r²SCAN+rVV10 predicts that a sheet of Bi2O2ClBr (space group P4mm) (1 layer) has an energy of cleavage of 0.36 J/m^2.

GGA-PBEsol gives Ge<sub>2</sub>Mg<sub>4</sub>N<sub>8</sub>SiSn (space group C2) (remark: doubtful: it relaxed to a cell whose proportions differ from the given one's by over 8%) an electron effective mass of 0.24 mₑ.

vdW-DF2 gives the (110) FePdPt<sub>4</sub> surface (space group P4/mmm) (5.8-Å-thick slab) an electron work function of 5.30 eV.

GGA-PBEsol gives the (010) Br<sub>2</sub>ClRb surface (space group Cm) (10.2-Å-thick slab) a calculated minimum direct energy gap of 1.936 eV.

LDA predicts that SbScSe<sub>2</sub>Te (space group Cm) has an electron effective mass of 0.50 mₑ.

GGA-PBEsol predicts that CoPdV<sub>6</sub> (space group Pm-3) has an atomic volume of 12.7 Å^3/atom.

LDA predicts that Se<sub>3</sub>Sr<sub>4</sub>Te (space group I4/mmm) (remark: doubtful: it includes the strain energy of another functional's geometry) has a ΔE<sub>f</sub> of -1.99 eV/atom.

r²SCAN gives CsF<sub>6</sub>LiZr (space group P312) a unit-cell edge length a of 5.431 Å and a lattice parameter c of 6.488 Å.

PET-MAD-S 1.6 (machine-learned potential) gives AgBCd<sub>2</sub>Se<sub>4</sub> (space group I-4) a shear modulus (VRH average) of 21.17 GPa, a Hill Young's modulus E<sub>H</sub> of 56.85 GPa, a c<sub>11</sub> of 80.53 GPa, a c<sub>12</sub> of 50.69 GPa, a c<sub>13</sub> of 50.44 GPa and a c<sub>33</sub> of 77.55 GPa.

GW (G0W0@r²SCAN) predicts that BiSb7O12 (space group P1) has a calculated energy gap of 3.24 eV.

GGA-PBEsol gives Bi<sub>2</sub>Rh (space group P2<sub>1</sub>/c) an atomic volume of 24.2 Å^3/atom. Measurements on it find a volume of 24.14 Å³/atom (diffraction).

GGA-PBEsol gives the (10-11) surface of BaAl2Ti2O8 (space group P-3) (12.3 Å film) a γ<sub>surf</sub> of 0.79 J/m^2.

PET-MAD-S 1.6 (machine-learned potential) predicts that the (10-11) surface of Pt2Sn5 (space group R-3m) (7.8 Å film) has a γ<sub>surf</sub> of 0.64 J/m^2.

HISS predicts that the (001) MgPtSc surface (space group Pnma) (16.5-Å-thick slab) (remark: doubtful: it includes the strain energy of another functional's geometry) has a γ<sub>surf</sub> of 1.33 J/m^2.

LDA gives the (001) surface of Cr2AgS4 (space group C2/m) (15.8 Å film) (remark: doubtful: it includes the strain energy of another functional's geometry) a γ<sub>surf</sub> of 1.18 J/m^2.

HSE06 gives the (11-20) C<sub>3</sub>Hf<sub>2</sub>Ta<sub>2</sub> surface (space group R3m) (8.0-Å-thick slab) (remark: doubtful: it includes the strain energy of another functional's geometry) a γ<sub>surf</sub> of 3.37 J/m^2.